According to PBEsol, M'-GdTaO$_4$ has a lattice constant a of 5.149 Å, a lattice constant b of 5.474 Å, a lattice constant c of 5.331 Å, a density of 8.956 g/cm³, a mean distance to the nearest neighbour of 1.981 Å and a β of the conventional cell of 96.95 °. In the lab, GdTaO4 (P2/c) shows a = 5.17 Å (on the paper's own axes). At the PBEsol level, InAu$_2$Bi (space group Pm) (external pressure of 8 GPa) shows a lattice constant a of 3.802 Å, a lattice constant b of 4.132 Å, a lattice constant c of 5.596 Å, a density of 14.39 g/cm³, a mean distance to the nearest neighbour of 2.798 Å and a shortest distance from Au to its first shell of neighbours of 2.786 Å. At the r2SCAN level, Cs$_2$YScS$_4$ (space group P$\bar{3}$m1) shows a lattice constant a of 3.987 Å, a lattice constant c of 16.01 Å, a density of 3.978 g/cm³ and a mean distance to the nearest neighbour of 2.894 Å. At the r2SCAN level, ScHfZnIn (space group P4mm) shows a lattice constant a of 3.173 Å, a lattice constant c of 7.886 Å, a density of 8.440 g/cm³ and a mean distance to the nearest neighbour of 2.929 Å. According to r2SCAN, InGaAlAs$_3$ (space group P3m1) (under uniaxial strain of +1.5% in the [0001] direction) has a lattice constant a of 4.097 Å, a lattice constant c of 10.26 Å, a density of 4.857 g/cm³, a mean distance to the nearest neighbour of 2.497 Å, a shortest distance from In to its first shell of neighbours of 2.585 Å and a longest distance from In to its first shell of neighbours of 2.658 Å. At the HSE06 level, Sr2Bi2O7 (space group Imma) (+0.5% biaxial strain in the (010) plane) shows a lattice constant a of 7.813 Å, a lattice constant b of 10.73 Å, a lattice constant c of 7.910 Å, a density of 7.060 g/cm³, a mean distance to the nearest neighbour of 2.143 Å and a shortest distance from Sr to its first shell of neighbours of 2.409 Å. According to PBEsol, KLi$_2$SbSe$_3$S (space group Cm) has a lattice constant a of 8.617 Å, a lattice constant b of 9.819 Å, a lattice constant c of 6.460 Å, a density of 3.575 g/cm³, a mean distance to the nearest neighbour of 2.544 Å and a β of the conventional cell of 131.1 °. At the r2SCAN level, PtB (space group P-3m1) shows a lattice constant a of 3.090 Å, a lattice constant c of 5.618 Å, a density of 14.72 g/cm³ and a mean distance to the nearest neighbour of 2.081 Å. As measured, PtB (hexagonal, P63/mmc) has a density of 17.25 g/cm³ (theoretical density from lattice). According to r²SCAN+rVV10, GeBi$_2$Te$_4$ (space group R$\bar{3}$m) (under uniaxial strain of -0.75% in the [1$\bar{1}$00] direction) has a lattice constant a of 4.311 Å, a lattice constant c of 42.10 Å, a density of 7.326 g/cm³, a mean distance to the nearest neighbour of 3.020 Å, a shortest distance from Te to its first shell of neighbours of 2.988 Å and a longest distance from Te to its first shell of neighbours of 3.258 Å. Measurements on unstrained GeBi2Te4 (R-3m) find a = 4.318, c = 41.217 Å (300 K, powder XRD). Measurements on unstrained GeBi2Te4 (trigonal, R-3m) find a density of 7.512 g/cm³ (calculated from X-ray cell). According to r2SCAN, ordered In$_{0.8}$Ga$_{0.2}$As$_{0.2}$Sb$_{0.8}$ (space group Imm2) (external pressure of 3 GPa) has a lattice constant a of 4.434 Å, a lattice constant b of 4.432 Å, a lattice constant c of 31.33 Å, a density of 5.886 g/cm³, a mean distance to the nearest neighbour of 2.689 Å and a shortest distance from In to its first shell of neighbours of 2.639 Å. At the HSE06 level, KSnH (space group Ama2) ((001)-plane biaxial strain: -3%) shows a lattice constant a of 4.523 Å and a lattice constant b of 12.75 Å. At the r2SCAN level, RbNaTeBr6 (space group P312) shows a lattice constant a of 7.392 Å, a lattice constant c of 7.426 Å, a density of 3.381 g/cm³ and a mean distance to the nearest neighbour of 2.833 Å.